First-principles data

- cubic TiIrZnCu (space group F-43m): HSE06 hybrid DFT computed E_g 0.00 eV
- tetragonal YNiHgGe2 (space group I-4m2), on the lattice of YNiHgSi2: SevenNet-l3i5 (machine-learned potential) (remark: without LO-TO splitting) highest phonon wavenumber at q = 0 (without LO–TO splitting) 308 cm^-1
- tetragonal Ta2NbC2Si (space group I4mm): DFT (PBEsol) mean atomic volume 13.8 A^3/atom
- fluorite-type LuH2 (space group Fm-3m): r2SCAN meta-GGA mean atomic volume 10.4 A^3/atom [experimental value: volume 10.62 Å³/atom (diffraction)]
- monoclinic Ga4Sn3GeSe4 (space group Cm): HISS (remark: doubtful: it includes the strain energy of another functional's geometry) formation energy referenced to the R-3m phases of GaGeSe and GaSnSe 2.497 meV/atom
- Au4SnSb (space group P4mm): vdW-DF mean atomic volume 22.9 A^3/atom
- rhombohedral SrBi2O4 (space group R-3m): HSE06+D3(BJ) computed smallest valence-to-conduction band gap at the same k-point 3.655 eV
- cubic barium magnesium tungstate (space group Fm-3m), on the lattice of Ba2CdWO6: r²SCANh computed smallest valence-to-conduction band gap at the same k-point 4.071 eV
- Nb2CSb MAX phase (space group P63/mmc): DFT (PBEsol) formation energy -0.50 eV per atom
- Hg2Br3I (space group Cm): DFT-LDA formation energy -0.68 eV per atom
- filled beta-cristobalite-type CsTaN2 (space group Fd-3m): HSE06 hybrid DFT formation energy -0.95 eV per atom
- orthorhombic TaTiN2 (space group Pmma), on the lattice of TaMoN2: HSE12+SOC computed E_g 0.00 eV
- tetragonal HfIr2Si2 (space group I4/mmm): r2SCAN meta-GGA (remark: without LO-TO splitting) highest phonon wavenumber at q = 0 (without LO–TO splitting) 589 cm^-1
- triclinic LiFeCl6 (space group P-1): HSE06 hybrid DFT magnetic moment 0.00 Bohr magnetons per atom
- Ag3Al2GaS6 (space group P31m): WC computed E_g 1.30 eV
- tetragonal TaNbCrRu (space group P4mm): r2SCAN meta-GGA a-axis length 3.112 Å, unit cell dimension c 6.263 Å, crystal density 11.69 g/cm³, avg. NN distance r_NN 2.681 Å
- Ga3BN2P2 (space group P3m1): TM formation energy -0.25 eV per atom
- trigonal Al2Tl2SSe3 (space group P3m1): DFT (PBEsol) frequency of the lowest Γ-point optical mode (negative values denote imaginary frequencies) 31.35 cm^-1
- ScAgZn2 (space group F-43m): r2SCAN meta-GGA a-axis length 6.425 Å, crystal density 7.102 g/cm³, avg. NN distance r_NN 2.782 Å
- orthorhombic NaAcPb2Se3S (space group Immm): r2SCAN meta-GGA crystal density 6.679 g/cm³, avg. NN distance r_NN 3.036 Å, a-axis length 6.101 Å, unit-cell parameter b 6.183 Å, unit cell dimension c 12.30 Å, S–neighbour distance averaged over the 6 closest atoms 3.051 Å
- rhombohedral LuRhH6 (space group R-3m): HSE06 hybrid DFT bulk modulus B_0 86 GPa
- orthorhombic distrontium cuprate (space group Immm), +1% biaxial strain in the (010) plane: PET-OMAD-S (machine-learned potential) frequency of the lowest Γ-point optical mode (negative values denote imaginary frequencies) 114.8 cm^-1
- CdAlSbS (space group R3m): r2SCAN meta-GGA mean atomic volume 27.4 A^3/atom
- C2MgN2S2 (space group P21/c), on the lattice of C2HgN2S2: PBEsol+D3(BJ)+U computed smallest valence-to-conduction band gap at the same k-point 3.180 eV